According to G0W0@r2SCAN, Ca<sub>2</sub>NF (space group R-3m) (start: r²SCAN) has a min. E<sub>g</sub>^dir (G0W0, r2SCAN start) of 3.55 eV and a difference between the direct and fundamental band gaps (G0W0 from r2SCAN) of 0.00 eV.

According to G0W0@r2SCAN, Rb<sub>2</sub>CN<sub>2</sub> (space group C2/m) (start: r²SCAN) has a min. E<sub>g</sub>^dir (G0W0, r2SCAN start) of 5.61 eV and a difference between the direct and fundamental band gaps (G0W0 from r2SCAN) of 0.00 eV.

At the G0W0@r2SCAN level, Zn<sub>4</sub>Ta<sub>2</sub>O<sub>9</sub> (space group P-3c1) (start: r²SCAN) shows a min. E<sub>g</sub>^dir (G0W0, r2SCAN start) of 5.34 eV and a difference between the direct and fundamental band gaps (G0W0 from r2SCAN) of 0.11 eV.

At the G0W0@r2SCAN level, Ca3SnSe4 (space group Pmmm) (start: r²SCAN) shows a min. E<sub>g</sub>^dir (G0W0, r2SCAN start) of 2.20 eV and a difference between the direct and fundamental band gaps (G0W0 from r2SCAN) of 0.29 eV.

According to G0W0@r2SCAN, pyrochlore-type Sc<sub>2</sub>Si<sub>2</sub>O<sub>7</sub> (start: r²SCAN) has a min. E<sub>g</sub>^dir (G0W0, r2SCAN start) of 6.83 eV and a difference between the direct and fundamental band gaps (G0W0 from r2SCAN) of 0.08 eV.

According to G0W0@r2SCAN, HoSBr (space group Pmmn) (start: r²SCAN) (remark: 4f levels left out) has a min. E<sub>g</sub>^dir (G0W0, r2SCAN start) of 4.68 eV and a difference between the direct and fundamental band gaps (G0W0 from r2SCAN) of 0.00 eV.

According to G0W0@r2SCAN, Ba<sub>2</sub>VN<sub>3</sub> (space group Cmce) (start: r²SCAN) has a min. E<sub>g</sub>^dir (G0W0, r2SCAN start) of 2.58 eV and a difference between the direct and fundamental band gaps (G0W0 from r2SCAN) of 0.00 eV.

At the G0W0@r2SCAN level, spinel MgRh<sub>2</sub>O<sub>4</sub> (space group Fd-3m) (start: r²SCAN) shows a min. E<sub>g</sub>^dir (G0W0, r2SCAN start) of 2.90 eV and a difference between the direct and fundamental band gaps (G0W0 from r2SCAN) of 0.00 eV.

According to G0W0@r2SCAN, BiRuSe (space group P21/c) (start: r²SCAN) has a min. E<sub>g</sub>^dir (G0W0, r2SCAN start) of 0.84 eV and a difference between the direct and fundamental band gaps (G0W0 from r2SCAN) of 0.18 eV.

According to G0W0@r2SCAN, Ca<sub>4</sub>Al<sub>6</sub>O<sub>13</sub> (space group I-43m) (start: r²SCAN) has a min. E<sub>g</sub>^dir (G0W0, r2SCAN start) of 6.75 eV and a difference between the direct and fundamental band gaps (G0W0 from r2SCAN) of 0.00 eV.

According to G0W0@r2SCAN, CsDy5S8 (space group C2/m) (start: r²SCAN) (remark: 4f levels left out) has a min. E<sub>g</sub>^dir (G0W0, r2SCAN start) of 3.83 eV and a difference between the direct and fundamental band gaps (G0W0 from r2SCAN) of 0.13 eV.

At the G0W0@r2SCAN level, Ba<sub>4</sub>Bi<sub>2</sub>O (space group I4mm) (start: r²SCAN) shows a min. E<sub>g</sub>^dir (G0W0, r2SCAN start) of 1.40 eV and a difference between the direct and fundamental band gaps (G0W0 from r2SCAN) of 0.00 eV.

According to G0W0@r2SCAN, ZrSnO4 (space group Cmmm) (start: r²SCAN) has a min. E<sub>g</sub>^dir (G0W0, r2SCAN start) of 4.35 eV and a difference between the direct and fundamental band gaps (G0W0 from r2SCAN) of 0.00 eV.

At the G0W0@r2SCAN level, BiNb<sub>3</sub>O<sub>9</sub> (space group P2<sub>1</sub>/m) (start: r²SCAN) shows a min. E<sub>g</sub>^dir (G0W0, r2SCAN start) of 3.58 eV and a difference between the direct and fundamental band gaps (G0W0 from r2SCAN) of 0.00 eV.

According to G0W0@r2SCAN, ZnTiN<sub>2</sub> (space group Pna2<sub>1</sub>) (start: r²SCAN) has a min. E<sub>g</sub>^dir (G0W0, r2SCAN start) of 4.03 eV and a difference between the direct and fundamental band gaps (G0W0 from r2SCAN) of 0.42 eV.

At the G0W0@r2SCAN level, LaTiTaO<sub>6</sub> (space group Pna2<sub>1</sub>) (start: r²SCAN) shows a min. E<sub>g</sub>^dir (G0W0, r2SCAN start) of 4.89 eV and a difference between the direct and fundamental band gaps (G0W0 from r2SCAN) of 0.00 eV.

At the G0W0@r2SCAN level, tetragonal scheelite BiVO<sub>4</sub> (start: r²SCAN) shows a min. E<sub>g</sub>^dir (G0W0, r2SCAN start) of 3.57 eV and a difference between the direct and fundamental band gaps (G0W0 from r2SCAN) of 0.07 eV.

According to G0W0@r2SCAN, rhombohedral LaGaO<sub>3</sub> (start: r²SCAN) has a min. E<sub>g</sub>^dir (G0W0, r2SCAN start) of 6.06 eV and a difference between the direct and fundamental band gaps (G0W0 from r2SCAN) of 0.11 eV. Experimentally, LaGaO3 (orthorhombic perovskite, Pnma) has a band gap of 4.4 eV.

According to G0W0@r2SCAN, Ba2LaBiO6 (space group C2/m) (start: r²SCAN) has a min. E<sub>g</sub>^dir (G0W0, r2SCAN start) of 4.10 eV and a difference between the direct and fundamental band gaps (G0W0 from r2SCAN) of 0.20 eV. Measurements on Ba2LaBiO6 (C2/m) find a band gap of 1.6 eV (optical absorption).

At the G0W0@r2SCAN level, LuAG (Lu<sub>3</sub>Al<sub>5</sub>O<sub>12</sub>) (start: r²SCAN) shows a min. E<sub>g</sub>^dir (G0W0, r2SCAN start) of 7.74 eV and a difference between the direct and fundamental band gaps (G0W0 from r2SCAN) of 0.03 eV. As measured, it has an optical gap of 7.5 eV (garnet, Ce3+-activated phosphor host).

At the G0W0@r2SCAN level, Zn<sub>2</sub>TaN<sub>3</sub> (space group Cmc2<sub>1</sub>) (start: r²SCAN) shows a min. E<sub>g</sub>^dir (G0W0, r2SCAN start) of 3.72 eV and a difference between the direct and fundamental band gaps (G0W0 from r2SCAN) of 0.08 eV.

According to G0W0@r2SCAN, Be<sub>2</sub>Sn<sub>2</sub>As<sub>3</sub>P (space group C2) (start: r²SCAN) has a min. E<sub>g</sub>^dir (G0W0, r2SCAN start) of 1.74 eV and a difference between the direct and fundamental band gaps (G0W0 from r2SCAN) of 0.20 eV.

According to G0W0@r2SCAN, alpha-Bi<sub>2</sub>O<sub>3</sub> (space group P2<sub>1</sub>/c) (start: r²SCAN) has a min. E<sub>g</sub>^dir (G0W0, r2SCAN start) of 3.66 eV and a difference between the direct and fundamental band gaps (G0W0 from r2SCAN) of 0.19 eV. As measured, Bi2O3 (β, tetragonal, P-421c) has a band gap of 2.58 eV.

According to G0W0@r2SCAN, rhombohedral Bi<sub>2</sub>Te<sub>3</sub> (start: r²SCAN) has a min. E<sub>g</sub>^dir (G0W0, r2SCAN start) of 0.73 eV and a difference between the direct and fundamental band gaps (G0W0 from r2SCAN) of 0.00 eV. Measurements on it find a smallest direct gap of 0.18 eV.

According to G0W0@r2SCAN, luzonite Ga<sub>3</sub>AlAs<sub>4</sub> (space group P-43m) (start: r²SCAN) has a min. E<sub>g</sub>^dir (G0W0, r2SCAN start) of 1.82 eV and a difference between the direct and fundamental band gaps (G0W0 from r2SCAN) of 0.00 eV. Measurements on Ga0.75Al0.25As (alloy, F-43m) find a band gap of 1.81 eV (film, 300 K, direct, reflectivity).

At the G0W0@r2SCAN level, Li<sub>3</sub>CuO<sub>3</sub> (space group P4<sub>2</sub>/mnm) (start: r²SCAN) shows a min. E<sub>g</sub>^dir (G0W0, r2SCAN start) of 3.36 eV and a difference between the direct and fundamental band gaps (G0W0 from r2SCAN) of 0.08 eV.

At the G0W0@r2SCAN level, Si2BP (space group I-42d) (start: r²SCAN) shows a min. E<sub>g</sub>^dir (G0W0, r2SCAN start) of 1.07 eV and a difference between the direct and fundamental band gaps (G0W0 from r2SCAN) of 0.00 eV.

At the G0W0@r2SCAN level, zircon-type HfSiO<sub>4</sub> (start: r²SCAN) shows a min. E<sub>g</sub>^dir (G0W0, r2SCAN start) of 8.58 eV and a difference between the direct and fundamental band gaps (G0W0 from r2SCAN) of 0.36 eV.

At the G0W0@r2SCAN level, ZnWO4 (space group P2/c) (start: r²SCAN) shows a min. E<sub>g</sub>^dir (G0W0, r2SCAN start) of 4.61 eV and a difference between the direct and fundamental band gaps (G0W0 from r2SCAN) of 0.00 eV.

According to G0W0@r2SCAN, Cs2AgNbSe4 (space group Fddd) (start: r²SCAN) has a min. E<sub>g</sub>^dir (G0W0, r2SCAN start) of 3.41 eV and a difference between the direct and fundamental band gaps (G0W0 from r2SCAN) of 0.14 eV.

At the G0W0@r2SCAN level, Ba<sub>2</sub>Hf<sub>3</sub>Nb<sub>4</sub>O<sub>18</sub> (space group P2<sub>1</sub>/c) (start: r²SCAN) shows a min. E<sub>g</sub>^dir (G0W0, r2SCAN start) of 5.41 eV and a difference between the direct and fundamental band gaps (G0W0 from r2SCAN) of 0.01 eV.

According to G0W0@r2SCAN, ilmenite-type MgSnO3 (space group R-3) (start: r²SCAN) has a min. E<sub>g</sub>^dir (G0W0, r2SCAN start) of 5.59 eV and a difference between the direct and fundamental band gaps (G0W0 from r2SCAN) of 0.21 eV.